PET-MAD-S 1.6 (machine-learned potential) gives HgK₂Se (Fm3̄m) an arithmetic mean of the Voigt and Reuss shear moduli of 8.33 GPa, a Hill Young's modulus EH of 21.74 GPa, an elastic modulus C11 of 27.23 GPa, an elastic modulus C12 of 14.34 GPa, an elastic modulus C44 of 9.88 GPa and a VRH Poisson's ratio of 0.306. GGA-PBEsol gives VW (Cmme) a DOS within ~0.2 eV of EF of 0.789 states/eV per atom, a mean Fermi speed of 4.885 10⁵ m/s, an arithmetic mean of the Voigt and Reuss shear moduli of 109.8 GPa, a Hill Young's modulus EH of 288.4 GPa, a VRH Poisson's ratio of 0.314 and a longitudinal wave speed cL in a polycrystal of 5.467 km s⁻¹. B3LYP+SOC predicts that chalcopyrite CdSiAs₂ (I4̄2d) has a calculated lowest direct bandgap of 1.245 eV. In experiments on it, the band gap is 1.55 eV. r2SCAN+SOC predicts that MgZn2S2Te (Imm2) (remark: doubtful: it includes the strain energy of another functional's geometry) has a formation energy of -1.0 eV per atom. r2SCAN+D3(BJ) gives GaIn₃Se₃S (Cm) (+0.5% uniaxial strain along [001]) a distance from selenium to the furthest atom in its first coordination sphere of 2.658 Å and an average lateral strain of -0.125 %. HSE gives Bi₄S₃OCl₄ (P3m1) a calculated energy band gap of 2.3 eV. vdW-DF-C09 gives ZnAl2SeTe3 (P1) a calculated lowest direct bandgap of 1.733 eV. HISS predicts that Pt₂TaS₃TeSe₂ (Cm) has a calculated energy band gap of 0.0 eV. GGA-PBEsol predicts that Fe₃Ru₃Ti₂HfGe₃ (Imm2) has an incompressibility of 234 GPa. SevenNet-0 (machine-learned potential) gives GeTiO₄ (Cmmm) a volume per atom of 10 Å³/atom. r2SCAN+D3(BJ) gives Be4TeS3 (Pm) a volume per atom of 18 Å³/atom. r²SCAN gives SnCdLi₂Te₄ (I4̄2m) a volume per atom of 33 Å³/atom. PBEsol+U+SOC gives Zn₂Ca₃Na (P4mm) a DOS within ~0.2 eV of EF of 0.726 states/eV per atom. r2SCANh gives KTlPb2Cl6 (R3) a calculated lowest direct bandgap of 4.097 eV. WC gives MnNb₂ (I4/mcm) a net spin moment of 0.3 μB/atom. MS1 gives CdMgCa₂Sr₂As₂Sb₂ (Cm) a volume per atom of 30 Å³/atom. r2SCAN+rVV10 gives NbBiFe₂O₆ (R3) a volume per atom of 12 Å³/atom. GGA-PBEsol gives InGaPSb (I2₁2₁2₁) a volume per atom of 27 Å³/atom. SevenNet-0 (machine-learned potential) predicts that SmYO2Br2 (Imma) (remark: doubtful: it relaxed to a cell whose proportions differ from the given one's by over 8%) has a formation energy of -3.0 eV per atom. MACE-MPA-0 (machine-learned potential) gives Pb2ZrTiO6 (Cm) (-3% biaxial strain in the (010) plane) (remark: doubtful) a strain energy Es of 17.28 meV per atom and a mean in-plane stress σ∥ (positive = tensile) of -6.703 GPa. DFT-LDA gives Ga3AlPAs3 (Amm2) (remark: without LO-TO splitting) a top zone-centre optical mode of 383 cm^-1. vdW-DF-cx gives body-centered cubic Mo (+1.6% biaxial strain in the (110) plane, other dimensions held) a calculated energy band gap of 0.0 eV. In the lab, unstrained Mo (Im-3m) shows a band gap of 0 eV (a metal, no gap). PET-OMat-S (machine-learned potential) predicts that ZnAg₂Pt₂ (I4/mmm) has a formation energy of -0.3 eV per atom. TASK gives Mg₂CaSe₃ (P3̄m1) a calculated energy band gap of 3.8 eV.